TiNbRu4Al2 [P4/mmm, No. 123], -1% equibiaxial strain in (001) | WC | DOS within ~0.2 eV of EF: 0.612 states/eV per atom
YScInN3 [I4mm, No. 107], +2% equibiaxial strain in (100) | GW (G₀W₀@PBEsol) | calculated minimum direct energy gap: 1.326 eV
Fe3SO6 [R3, No. 146], at a pressure of 15 GPa | DFT-LDA (remark: doubtful: the smearing may have much effect on the result) | magnetic moment: 0.42 μB/atom
ZnGeN2 (zinc germanium nitride) [R-3m, No. 166] | MACE-MPA-0 (machine-learned potential) | frequency of the lowest Γ-point optical mode (negative values denote imaginary frequencies): -94.48 cm^-1
ordered Hg0.5Zn0.5S [R3m, No. 160], +3% (0001) biaxial strain, out-of-plane dimension fixed | DFT (PBE) | calculated minimum direct energy gap: 0.269 eV
NaLuS2 (sodium lutetium sulfide) [R-3m, No. 166], under uniaxial strain of +1.5% in the [1-100] direction | PET-MAD-S 1.6+D3(BJ) (machine-learned potential) | ΔE vs. the undeformed cell: 1.584 meV/atom | σ (uniaxial, tension positive): 1.606 GPa
HfTe2 (hafnium ditelluride) [P-3m1, No. 164] | DFT-LDA | DOS within ~0.2 eV of EF: 0.308 states/eV per atom | average vF: 5.176 10⁵ m/s
hexagonal-diamond germanium | DFT (PBEsol) | mean atomic volume: 22.8 Å³ per atom [measured: Ge (Fd-3m): volume 22.63 Å³/atom (diffraction)]
W3MoS6Se2 [P3m1] | GFN1-xTB (tight binding) | calculated minimum direct energy gap: 0.844 eV
Pb2SnTiO6 [R3m, No. 160] | AM05 | calculated band gap Eg: 2.57 eV
vacancy-ordered double perovskite cesium tellurium chloride | PET-OMat-S (machine-learned potential) | G_Hill: 4.96 GPa | VRH-averaged elastic modulus E: 11.61 GPa | second-order elastic constant C11: 11.47 GPa | second-order elastic constant C12: 3.08 GPa | second-order elastic constant C44: 5.55 GPa | Hill-averaged Poisson ratio: 0.171
K2GeBr6 [P4/mnc, No. 128], in the K2SnBr6 lattice | r2SCAN meta-GGA | conduction-band effective mass: 0.54 m_0
Sb2Se2Te [R-3m, No. 166], -1% equibiaxial strain in (0001) | PBE+D2 | calculated band gap Eg: 0.15 eV
cubic perovskite strontium hafnium sulfide | HSE06 hybrid DFT | calculated band gap Eg: 1.37 eV
Ni2Cu2CdGe [P-6m2, No. 187] | PET-OMat-S (machine-learned potential) | mean atomic volume: 13.4 Å³ per atom
HFeSe2 [Cmcm] | AM05 | calculated band gap Eg: 0.00 eV